{"formula": "monoclinic ordered Ga0.5Al1.5O3", "sg": "Cm", "case": "neutral oxygen vacancy (V_O) (site 5 of 6), supercell size: 30 atoms", "xc": "PBEsol", "theoretical largest energy gap near the Fermi level [eV]": 3.041, "theoretical occupied-unoccupied gap [eV]": 3.041, "lab value": "Ga0.5Al1.5O3 (alloy, R-3c): band gap 7.88 eV (film, XPS energy-loss onset)"}
{"formula": "alpha-diniobium carbide", "sg": "Pnma", "case": "neutral carbon vacancy (V_C), supercell size: 24 atoms", "xc": "WC", "density of electronic states g(E) within roughly 0.4 eV on either side of the Fermi level [states/eV per atom]": 0.603}